Calculated properties

α-manganese molybdate (space group C2/m, #12) by revTPSS -> volume 14.2 Å³/atom; vs measured: volume = 14.23 Å³/atom (diffraction)